DFT results

SnMn6GeC2 (#123), ε_biax = -4.5% in the (001) plane / LDA / net magnetization: 0.5 Bohr magnetons per atom [experimental value: unstrained MnSn0.166667Ge0.166667C0.333333 (alloy, Pm-3m): saturation moment per atom 0.144 μB (1.8 K, isothermal magnetization M(H))]
CuGdLaO4 (#107) / GGA-PBEsol / net magnetization: 1.0 Bohr magnetons per atom
NiFe3O6 (R3) / GGA-PBEsol (remark: doubtful) / net magnetization: 0.2 Bohr magnetons per atom
Co2Ag (#164) / GGA-PBE / net magnetization: 1.1 Bohr magnetons per atom
Mn2SmSi2 (#139), ε_biax = -3% in the (001) plane / LDA / net magnetization: 1.7 Bohr magnetons per atom
FeCo6Ni (Pm) / GGA-PBEsol / net magnetization: 1.6 Bohr magnetons per atom
Fe4STe3 (#25), ε_biax = +2% in the (100) plane / GGA-PBEsol (remark: doubtful) / net magnetization: 0.6 Bohr magnetons per atom
CsVBr3 (P63/mmc) / GGA-PBEsol / net magnetization: 0.6 Bohr magnetons per atom
CrCoSn2 (P2/m) / r²SCAN / net magnetization: 0.9 Bohr magnetons per atom
ReSeTe (#164) / GGA-PBE / net magnetization: 0.3 Bohr magnetons per atom
MnTl2V2O8 (P4bm) / r²SCAN / net magnetization: 0.2 Bohr magnetons per atom
Ru2CaSrO6 (#44), uniaxial [100] strain of +2% / GGA-PBEsol / net magnetization: 0.3 Bohr magnetons per atom